Simulation summary

At the DFT-r2SCAN level, GdFeO3-type BaZrS3 (+3% biaxial strain parallel to (100), zero out-of-plane strain) (remark: doubtful) shows a mean electronic dielectric constant ε∞ of 6.347 and a polarization-averaged long-wavelength refractive index of 2.519.

According to DFT-PBEsol, the Zr-Ti-Co-Bi compound ZrTiCo2Bi2 (P-4m2, No. 115) (at the lattice parameters of ZrTiCo2Sb2) (remark: doubtful) has a mean electronic dielectric constant ε∞ of 20.29 and a polarization-averaged long-wavelength refractive index of 4.505.

At the PBE+D3(BJ) level, ordered In0.5Ga0.5S (P-6m2, No. 187) (remark: doubtful) shows a mean electronic dielectric constant ε∞ of 6.978 and a polarization-averaged long-wavelength refractive index of 2.642.

At the DFT-PBE level, willemite-II Si3N4 (I-43d, No. 220) shows a mean electronic dielectric constant ε∞ of 4.662. When Si3N4 (P63/m) is measured, the electronic permittivity is 4.

According to DFT (LDA), B1 AlN has a mean electronic dielectric constant ε∞ of 5.048, a polarization-averaged long-wavelength refractive index of 2.247 and a birefringence (ne − no) of 0.000. Measurements on AlN (P63mc) find an electronic permittivity of 4.6 and a refractive index of 2.15 (at 413.3 nm).

At the DFT-PBE level, cinnabar-type HgTe (+1% biaxial strain parallel to (0001), zero out-of-plane strain) (remark: doubtful) shows a mean electronic dielectric constant ε∞ of 13.19 and a polarization-averaged long-wavelength refractive index of 3.632. In the lab, unstrained HgTe (F-43m) shows a refractive index of 3.7. In the lab, unstrained HgTe (phase not stated) shows an electronic permittivity of 15.2 (77 K, reflectance).

At the PBE+D4 level, zinc-blende AgI shows a mean electronic dielectric constant ε∞ of 5.084, a polarization-averaged long-wavelength refractive index of 2.255 and a birefringence (ne − no) of 0.000. Measurements on AgI (F-43m) find an electronic permittivity of 4.9 (zincblende) and a refractive index of 2.22 (sphalerite, at 589 nm). Measurements on AgI (iodyrite, P63mc) find a size of the birefringence of 0.01 (single crystal, at 589 nm).

According to DFT-PBE, CuAu-ordered In0.5Ga0.5P (P-4m2, No. 115) (remark: doubtful) has a mean electronic dielectric constant ε∞ of 11.52.

According to DFT-PBEsol, B3Sb2As (Imm2, No. 44) ((001) plane strained biaxially by +0.75%) (remark: doubtful) has a mean electronic dielectric constant ε∞ of 11.16 and a polarization-averaged long-wavelength refractive index of 3.340.

According to DFT-PBE, tetragonal SrTiO3 (I4/mcm) has a mean electronic dielectric constant ε∞ of 6.303 and a polarization-averaged long-wavelength refractive index of 2.510. Experiment gives SrTiO3 (Pm-3m) an electronic permittivity of 6.1 (from refractive index squared) and a refractive index of 2.49 (average index).

According to DFT-PBEsol, CaCd2P2 (P-3m1) (at 3 GPa) (remark: doubtful) has a mean electronic dielectric constant ε∞ of 12.03 and a polarization-averaged long-wavelength refractive index of 3.469.

At the DFT (LDA) level, rock-salt PbTe (Fm-3m, No. 225) ((110) plane strained biaxially by -1.5%) (remark: doubtful) shows a mean electronic dielectric constant ε∞ of 29.43 and a polarization-averaged long-wavelength refractive index of 5.425. Measurements on unstrained PbTe (Fm-3m) find a refractive index of 5.7 (infrared). Measurements on unstrained PbTe (cubic, Fm-3m) find an electronic permittivity of 33.